Simulation summary

crystal, symmetry, case, functional, remark, average volume per atom [Å^3/atom], measured
Hf2ZrS3Se3, P3m1, P = 1 GPa, rVV10, -, 23.7, -
RbAg2RhF6, R-3, -, DFT-LDA, -, 15.1, -
BaRuRhP2, I-4m2, -, HSE03, -, 19.7, -
Mg6AlGe, P4/mmm, -, r2SCAN meta-GGA, -, 20.1, -
CuSiO3, Pmma, -, SevenNet-0+D3(BJ) (machine-learned potential), not the ground state, 11.4, CuSiO3 (R-3): volume 15.50 Å³/atom (diffraction)
Bi2TlO4F, C2/m, -, r²SCAN+D3(BJ)-ATM, -, 14.5, -
GdRbS2, R-3m, -, HSE06 hybrid DFT, -, 28.1, "volume 27.71 Å³/atom (293 K, diffraction)"
LiAgTa2O6, R3, -, r2SCAN meta-GGA, -, 11.5, -
Ti2Ni3, C2/m, -, SOGGA, -, 12.2, -
Mg4Si3GeN8, P1, uniaxially strained by +2.4% along [010], PET-OMAD-S+D3(BJ) (machine-learned potential), -, 10.8, -
AgH, P6_3/mmc, -, WC, -, 9.9, -
half-Heusler MgPtSb, F-43m, +1% biaxial strain in the (110) plane, HSE06 hybrid DFT, -, 20.8, -